Calculated properties

Q: What does DFT (PBE) give for L10 FePt [P4/mmm, No. 123] (+1.6% biaxial strain in the (001) plane)?
A: The lattice constant a is 2.767 Å, the lattice constant c is 3.709 Å, the density is 14.67 g/cm³, the mean distance to the nearest neighbour is 2.696 Å, the shortest distance from Fe to its first shell of neighbours is 2.696 Å and the longest distance from Fe to its first shell of neighbours is 2.767 Å.
As measured, unstrained FePt (P4/mmm) has a = 2.722, c = 3.7 Å (diffraction). As measured, unstrained FePt (tetraferroplatinum, P4/mmm) has a density of 15.07 g/cm³.

Q: What does PET-OMat-S (machine-learned potential) give for TlGeI3 [Pm-3m, No. 221]?
A: The longitudinal speed of sound in a polycrystal is 2.566 km/s, the transverse speed of sound in a polycrystal is 1.375 km/s and the elastic Debye temperature is 132.0 K.

Task: estimate the DFT-LDA result for Nb4CN2 [I4/mmm] (remark: doubtful: it includes the strain energy of another functional's geometry).
Answer: formation energy -1.25 eV per atom

Q: What does r2SCAN+rVV10 give for SnSi2O6 [C222, No. 21] (on the lattice of GeSi2O6)?
A: The electron effective mass is 0.61 electron masses.

Task: estimate the PET-OMat-S (machine-learned potential) result for Mg2Hg4S3Te3 [P3m1, No. 156].
Answer: elastic constant C44 11.37 GPa, Poisson's ratio (Hill average) 0.342, longitudinal speed of sound in a polycrystal 3.090 km/s, transverse speed of sound in a polycrystal 1.514 km/s and elastic Debye temperature 162.0 K

Q: What does PBEsol+D3(BJ) give for a freestanding sheet of GeS (remark: doubtful: it relaxed to a cell whose proportions differ from the given one's by over 8%)?
A: The electron affinity is 3.37 eV.

Task: estimate the DFT (PBEsol) result for Pt6GeSi2 [P-6, No. 174] (at 9 GPa).
Answer: density of states within about 0.2 eV of the Fermi level 0.214 states/eV per atom

Task: estimate the SevenNet-0 (machine-learned potential) result for Ga6P5As [R3, No. 146].
Answer: formation energy -0.41 eV per atom